Calculated properties

Crystal; Space group; Method; Volume [Å³/atom]; expt.
cubic ordered SrHf₀.₅Ti₀.₅O₃; Fm-3m; PW91; 13.2; -
trigonal La₂Ni₂Pd₂Zn₃Ge₃; P-3m1; GGA-PBE; 18.2; -
K5Sr2P3; I4/mmm; MACE-MPA-0+D3(BJ) (machine-learned potential); 31.2; -
In6As3SbP2; P31m; GGA-PBEsol; 28.1; -
tetragonal Na₄MgTe₂Br₂; I4/mmm; LDA; 25.5; -
tetragonal Sr₂SnTiO₆ (strontium tin titanium oxide); P4/mmm; GGA-PBEsol; 12.6; -
monoclinic BiAs₃SeTe₅; Cm; PBE+D3(BJ); 28.1; -
face-centered cubic copper; -; PET-OMat-S (machine-learned potential); 11.8; volume = 11.81 Å³/atom (diffraction)
monoclinic TaVCN; Cm; MACE-MPA-0 (machine-learned potential); 10.2; -
rhombohedral HfSiC₂; R3m; PET-MAD-S 1.6 (machine-learned potential); 13.1; -
FeCoNi; P3m1; EAM (force field); 11.2; -
monoclinic HfMoS₄ (hafnium molybdenum sulfide); Cm; r2SCAN+D3(BJ); 19.7; -